| compound | space group | system | functional | remark | result | observed |
|---|---|---|---|---|---|---|
| Fe5Ga7 | I4mm | - | DFT-r2SCAN | - | net spin moment 0.9 Bohr magnetons per atom | - |
| Ir4CuPd3 | Fmm2 | constrained to the Ir4CuNi3 lattice | DFT-r2SCAN | - | density of states within about 0.2 eV of the Fermi energy 0.941 states/eV per atom | - |
| Ge2Sn3C3 | Pm | +1.5% axial strain in the [100] direction | DFT-r2SCAN | - | mean atomic volume 18 A^3/atom | - |
| ScSnN | P-6m2 | - | DFT-PBEsol | - | formation energy from the elements -0.9 eV per atom | - |
| CaCoCuSi2 | I-4m2 | - | DFT-HSE06 | without LO-TO splitting | maximum zone-center phonon frequency (no LO-TO splitting) 370 cm-1 | - |
| MnNi10 | C2/m | - | DFT-PBEsol | - | ρ 9.197 g/cc; mean nearest-neighbor separation 2.440 Å; cell parameter a 12.55 Å; b-axis lattice constant 3.481 Å; cell length c 5.499 Å; conventional unit cell angle β 105.2 deg | - |
| PtPdAuGa | P4mm | - | optB86b-vdW | - | formation energy from the elements -0.4 eV per atom | - |
| Mo2FeB2 (molybdenum iron boride) | P4/mbm | biaxial ε∥ = +0.8%, (110) plane | WC | - | theoretical band-gap energy 0.0 eV | - |
| NbMo2Pt2Ge6 | Cm | - | DFT-PBEsol | - | density of states within about 0.4 eV of the Fermi energy 0.546 states/eV per atom | - |
| SnNb2O6 | C2/c | - | DFT-HSE06 | - | theoretical lowest direct bandgap 2.659 eV; median of the energy distribution of optical transitions 6.617 eV | - |
| C6H12N4O8Ge | P-1 | - | rVV10 | - | bulk modulus K 12 GPa | - |
| ordered Cu2ZrTe2.5S0.5 | Cm | biaxial ε∥ = +4.5%, (001) plane | TASK | - | theoretical band-gap energy 0.6 eV | - |
| PdCuSb4 | P4/mmm | - | DFT-PBEsol | - | mean atomic volume 23 A^3/atom | - |
| SrCa5Pt3Li3 | Cm | at a pressure of 2 GPa | DFT-PBEsol | doubtful: the average over energy may be far from the value at the Fermi level itself, and can even change the other way | density of states within about 0.4 eV of the Fermi energy 0.552 states/eV per atom | - |
| Ag3AuZn2O8 | P-1 | - | DFT-PBEsol | - | mean atomic volume 12 A^3/atom | - |
| 2Ha-tantalum diselenide | - | -1.2% axial strain in the [1-100] direction | HSE06+D3(BJ) | - | mean atomic volume 21 A^3/atom | unstrained TaSe2 (P63/mmc): volume 21.58 Å³/atom (diffraction) |